Calculated properties

r2SCAN run on HfSiO4 (space group F-43m) (remark: doubtful) finished: calculated smallest direct gap = 5.370 eV
rev-vdW-DF2 run on 3R-molybdenum diselenide, +1% biaxial strain parallel to (0001), zero out-of-plane strain finished: calculated smallest direct gap = 1.402 eV; vs lab value: unstrained MoSe2 (P63/mmc): smallest direct gap = 1.55 eV (single crystal, 300 K, A exciton transition energy, exciton binding not added, piezoreflectance)
HSE06@PBE run on LiTaO₃ (lithium tantalate) (space group R3̄c, no. 167), at 8 GPa finished: calculated smallest direct gap = 5.329 eV; vs lab value: LiTaO3 (R3c) at ambient pressure: smallest direct gap = 4.9 eV (298 K)
r2SCAN run on CdZnSe₂ (space group P4̄m2, no. 115) finished: calculated smallest direct gap = 1.300 eV; vs lab value: CdZnSe2 (alloy, F-43m): band gap = 2.1 eV (experimental value quoted from Adachi's 2009 compilation)
HSE06 run on hexagonal cadmium telluride finished: calculated smallest direct gap = 1.303 eV; vs lab value: CdTe (P63mc): band gap = 1.47 eV (film, UV-Vis absorption)
r2SCAN run on LaScGa2O6 (space group I-42m) finished: calculated smallest direct gap = 3.608 eV
PBE0@PBE run on SnSiO₄ (space group Cmmm, no. 65) finished: calculated smallest direct gap = 4.759 eV
GLLB-SC run on Li₂PbHfSe₄ (space group Pmm2, no. 25), at 2 GPa finished: calculated smallest direct gap = 0.977 eV
HSE06@PBE run on SiO₂ (silica) (space group P6₂22, no. 180), (0001) in-plane biaxial strain of +1% finished: calculated smallest direct gap = 7.667 eV; vs lab value: unstrained SiO2 (P42/mnm): optical gap = 8.75 eV (single crystal, 290 K, optical absorption threshold)
HSE06 run on SiGe (space group P-6m2) finished: calculated smallest direct gap = 1.014 eV
HSE06@PBE run on rhombohedral BiAlO₃ finished: calculated smallest direct gap = 4.003 eV
PBE run on YScGaN₃ (space group I4mm, no. 107), fixed YScInN₃ cell finished: calculated smallest direct gap = 0.451 eV
HSE06@PBE run on GaAlS₃ (space group C2/m, no. 12) finished: calculated smallest direct gap = 2.640 eV
HSE06@PBE run on WMoSe4, sheet finished: calculated smallest direct gap = 2.086 eV
PBEsol run on corundum-type gallium oxide, (0001) in-plane biaxial strain of -1% finished: calculated smallest direct gap = 3.054 eV; vs lab value: unstrained Ga2O3 (α (corundum), R-3c): smallest direct gap = 5.3 eV
LDA+U run on MgGe₃O₄ (space group I4mm, no. 107), fixed MgSn₃O₄ cell finished: calculated smallest direct gap = 1.631 eV